First-principles data

MS2 predicts that lithium gold tantalum bromide (LiAuTaBr₆) in R3 (remark: doubtful: it includes the strain energy of another functional's geometry) has a ΔH_f of -0.82 eV/atom. PBEsol gives Au3InSn4 in P-3m1 (-1.5% biaxial strain in the (11-20) plane) a lattice parameter a of 4.349 Å, a unit-cell parameter c of 22.93 Å, a density of 10.27 g/cm3, an average nearest-neighbor distance of 2.818 Å, a min. Sn–1NN distance of 2.784 Å and a longest Sn–X distance (X = first-shell neighbor) of 3.549 Å. r2SCAN predicts that Ag₃In₃Bi₂ intermetallic in Pm (biaxial ε_∥ = -2%, (001) plane) has a lattice parameter a of 5.553 Å, a b lattice parameter of 4.462 Å, a unit-cell parameter c of 8.180 Å, a density of 9.130 g/cm3, an average nearest-neighbor distance of 2.908 Å and a min. Ag–1NN distance of 2.824 Å. LDA predicts that Mn₂NiAu intermetallic in P4/mmm has a magnetic moment of 1.96 μB per atom. PBE gives scandium tantalate (ScTaO₄) in I4̄m2 a low-frequency dielectric constant of 37.9. PBEsol predicts that C3Si in P3m1 has a low-frequency dielectric constant of 8.9. HSE06@PBE gives KNaO in F-43m (at 5 GPa) a calculated bandgap energy of 3.52 eV. optB88-vdW predicts that zinc-blende SnC in F-43m has a B_0 of 112 GPa. PBE gives rubidium hydrogen sulfate (RbHSO₄) in P2₁/c (remark: doubtful: it includes the strain energy of another functional's geometry) a ΔH_f of -1.52 eV/atom. In experiments on RbHSO4 (P21/c), the formation enthalpy is -1159 kJ/mol, or -1.716 eV/atom (single crystal, 298 K). PBEsol predicts that In2PBr in Ima2 has a volume per atom of 26.6 A^3/atom. PET-OMAD-S+D3(BJ) (machine-learned potential) gives zinc blende copper(I) iodide (external pressure of 8 GPa) a volume per atom of 22.8 A^3/atom. In the lab, CuI (F-43m) at ambient pressure shows a volume of 27.74 Å³/atom (diffraction). r2SCAN+D3(BJ) predicts that Bi₂Sb₄SeTe₈ in Cm (biaxial ε_∥ = +4.5%, (100) plane) has a volume per atom of 34.2 A^3/atom. PET-MAD-S 1.6 (machine-learned potential) gives LaCuAsCl in R3m a volume per atom of 33.3 A^3/atom. HSE06 predicts that ZrTiS₂Se₂ in P3m1 (biaxial ε_∥ = -2%, (0001) plane) (remark: doubtful: the gap is so narrow that the bands may be crossed or inverted) has a calculated bandgap energy of 0.13 eV. SCC-DFTB (tight binding) predicts that hcp silver in P6₃/mmc (uniaxial strain ε = +1% along [0001]) has a lowest q = 0 optical phonon frequency ν_opt (minus sign if imaginary) of 39.06 cm⁻¹. PET-OMAD-S (machine-learned potential) gives InGa4AlP6 in Cm (+1% biaxial strain in the (100) plane) a total energy per atom referenced to zero strain of 1.968 meV atom⁻¹ and an average in-plane normal stress (+ tensile, − compressive) of 1.488 GPa. r2SCAN predicts that gallium aluminum phosphide (GaAl₄P₅) in Imm2 (+1% [010] uniaxial strain, lateral dimensions fixed) has an average nearest-neighbor distance of 2.374 Å, a min. Ga–1NN distance of 2.374 Å and a longest Ga–X distance (X = first-shell neighbor) of 2.380 Å. PBEsol gives scandium yttrium aluminum nitride (ScYAlN₃) in P3m1 (remark: doubtful: the gap is so narrow that the bands may be crossed or inverted) a calculated smallest direct gap of 1.312 eV. SevenNet-l3i5 (machine-learned potential) predicts that lanthanum indium antimonide (LaInSb) in I4₁md (external pressure of 1.5 GPa) has a volume per atom of 30.5 A^3/atom. PET-MAD-S 1.6 (machine-learned potential) predicts that CsRbYTlCl₆ in F4̄3m (remark: without LO-TO splitting) has a highest Γ-point phonon frequency of 287 cm⁻¹. PBE+U predicts that gold nickel fluoride (Au₂NiF₅) in Cmcm has a volume per atom of 14.5 A^3/atom. PET-OMat-S (machine-learned potential) gives potassium lead tin chloride (K₂PbSnCl₆) in P4/mmm (remark: without LO-TO splitting) a highest Γ-point phonon frequency of 237 cm⁻¹. PBE predicts that MoCoCu₂ intermetallic in Amm2 (uniaxial strain ε = +1% along [100]) has a magnetic moment of 0.11 μB per atom. PBEsol predicts that lithium silver indium telluride (LiAgIn₂Te₄) in I4̄ has a m_e* of 0.10 m_0. PBE gives TiNb₃Ru₄ intermetallic in Cmmm (uniaxial strain ε = -1% along [100]) a lattice parameter a of 6.612 Å, a b lattice parameter of 12.20 Å, a unit-cell parameter c of 3.081 Å, a density of 9.769 g/cm3, an average nearest-neighbor distance of 2.680 Å and a min. Nb–1NN distance of 2.739 Å. LDA gives niobium tungsten molybdenum sulfide (Nb₂WMoS₈) in Pmm2 (+3% [100] uniaxial strain, lateral dimensions fixed) a calculated bandgap energy of 0.00 eV. r2SCAN predicts that tantalum tungsten nitride (TaWN₂) in Pmm2 (biaxial ε_∥ = -0.75%, (001) plane) has a longest W–X distance (X = first-shell neighbor) of 2.200 Å and a strain along the (001) plane normal of 0.466 %. PBE predicts that strontium gallium tin hydride (SrGaSnH) in P3m1 (with the lattice vectors of SrGaGeH) (remark: doubtful: the gap is so narrow that the bands may be crossed or inverted) has a calculated smallest direct gap of 1.197 eV. PBEsol predicts that Li₂HCl in R3̄m (uniaxial strain ε = +2% along [11̄00]) has a low-frequency dielectric constant of 18.1. PET-OMat-S (machine-learned potential) predicts that Ru3Ir in P-3m1 (-1% biaxial strain in the (11-20) plane) has a volume per atom of 13.8 A^3/atom. r2SCAN predicts that magnesium cadmium oxide (Mg₂Cd₃O₅) in Imm2 has a hole effective mass (harmonic mean over directions) of 1.613 m_0. PBEsol predicts that Ga₄AsSb₃ in P4̄3m has a G_VRH of 32.71 GPa, a VRH-averaged elastic modulus E of 81.86 GPa, a single-crystal elastic constant C11 of 85.83 GPa, a single-crystal elastic constant C12 of 39.40 GPa and a single-crystal elastic constant C44 of 41.16 GPa.